Simulation summary

| compound | space group | case | theory | remark | result | measured |
|---|---|---|---|---|---|---|
| Ga2 S1 Te1 | R3m | atomically thin sheet, 2 ML | SCAN | - | hole mass (harmonic mean over directions) 0.185 m_e | - |
| monoclinic InSe | C2/m | sheet, 1 layer | HSE06@PBE | - | electron affinity 3.44 eV | InSe (layered, R3m): electron affinity 4.45 eV (few layers) |
| Cd1 Pb4 S1 Te4 | Cm | Cd_Pb[0] center (site 1 of 4), 30-atom supercell, elemental reference states | SCAN | doubtful: it includes the strain energy of another functional's geometry | formation energy 0.19 eV | - |
| Al3 As1 P2 | Imm2 | - | HSE06@PBE | - | calculated band gap 2.18 eV | - |